We ran PBEsol on orthorhombic perovskite KNbO3 ((100) plane strained biaxially by -1.5%) and found that its calculated minimum vertical band gap is 2.454 eV.

When SnSi2GeO8 (space group P-1) is calculated with LDA, the calculated minimum vertical band gap is 2.534 eV.

Experimentally, GeO2 (rutile, P42/mnm) has a band gap of 4.68 eV (10 K, optical absorption). We ran HSE03 on GeO2 (space group P6422) and found that its calculated minimum vertical band gap is 5.081 eV.

In experiments on unstrained Sr2SnO4 (Cmce), the optical gap is 4.6 eV (roughly, at an unstated temperature, by optical absorption). We ran HSE06@PBE on Ruddlesden-Popper Sr2SnO4 (space group I4/mmm, #139) ((001) plane strained biaxially by +1.5%) and found that its calculated minimum vertical band gap is 4.385 eV.

When Ge2Al2O5 (space group P-3m1, #164) (lattice fixed to that of Ge2Ga2O5) is calculated with HSE06, the calculated minimum vertical band gap is 1.624 eV.

When Mg2SSe (space group P-4m2) (+2% biaxial strain in the (001) plane) is calculated with GW (G₀W₀@LDA), the calculated minimum vertical band gap is 4.097 eV.

We ran HSE06@PBE on InAl2N3 (space group Cc, #9) and found that its calculated minimum vertical band gap is 3.223 eV.

When ordered AlP0.5As0.25Sb0.25 (space group Cm, #8) is calculated with PBE0@PBE, the calculated minimum vertical band gap is 2.187 eV.

Experimentally, InP (F-43m) has a band gap of 1.3 eV (sphalerite). When cubic InP (space group F-43m, #216) is calculated with revPBE, the calculated minimum vertical band gap is 0.541 eV.

We ran HSE06 on ordered Zr0.25Ti0.75O2 (space group P1, #1) and found that its calculated minimum vertical band gap is 4.182 eV.

Measurements on TiO2 (anatase, I41/amd) find a smallest direct gap of 3.5 eV. We ran PBEsol on TiO2 (space group Pnma, #62) and found that its calculated minimum vertical band gap is 3.251 eV.

As measured, unstrained BaZrO3 (cubic perovskite, Pm-3m) has a smallest direct gap of 4.86 eV (UV-visible transmittance). When cubic BaZrO3 (space group Pm-3m, #221) (lattice fixed to that of SrZrO3) is calculated with PBEsol, the calculated minimum vertical band gap is 3.356 eV.

We ran PBE on Ge2STe (space group Pm) (+1% biaxial strain in the (001) plane) (remark: doubtful: the gap is so narrow that the bands may be crossed or inverted) and found that its calculated minimum vertical band gap is 0.133 eV.

When CsAuTe (space group Pmma) (-1.2% biaxial strain in the (001) plane) is calculated with PBEsol, the calculated minimum vertical band gap is 1.054 eV.

When SrHF (space group F-43m, #216) ((001) plane strained biaxially by +1.5%) is calculated with HSE06@PBE, the calculated minimum vertical band gap is 5.917 eV.

We ran HSE06 on SrZnSn2O6 (space group R3, #146) (lattice fixed to that of ZnCdSn2O6) and found that its calculated minimum vertical band gap is 3.710 eV.